Computed values

Ti3VC3 (Cmcm) | hybrid DFT (HSE06) | volume 11.0 Å³/atom
Cd2Zn4STe2Se3 (Cm) | Stillinger-Weber (force field) | volume 25.8 Å³/atom
GaBSi4As2 (I-4) | DFT (r2SCAN) | volume 18.7 Å³/atom
Sc4SeTe2 (R-3m), +0.5% biaxial strain in the (11-20) plane | DFT-PBEsol | volume 23.7 Å³/atom
orthorhombic Hg3TeSe2 (#36), -1% uniaxial strain along [001] | Stillinger-Weber (force field) | volume 29.8 Å³/atom
TiSHCl (R3m) | DFT (LDA) | volume 13.8 Å³/atom
orthorhombic ScInGa2S6 (#44) | MACE-MPA-0 (machine-learned potential) | volume 22.1 Å³/atom
triclinic C7H6N4S (#2), at 0.5 GPa | rVV10 | volume 10.2 Å³/atom; vs measured: C7H6N4S (P-1) at ambient pressure: volume 11.13 Å³/atom (100 K, diffraction)
rhombohedral AgMnTe2 (#160) | DFT-PBEsol (remark: not the ground state) | volume 25.3 Å³/atom
AgGaP2Se6 (P-31c) | HSE06+D3 | volume 24.0 Å³/atom; vs measured: volume 23.44 Å³/atom (diffraction)
monoclinic carbon (#12), +1% uniaxial strain along [100] | vdW-DF2 | volume 6.4 Å³/atom; vs measured: unstrained C (Fd-3m): volume 5.67 Å³/atom (323 K, diffraction)
Hf3FeRh2 (P4/mmm) | optB86b-vdW | volume 16.4 Å³/atom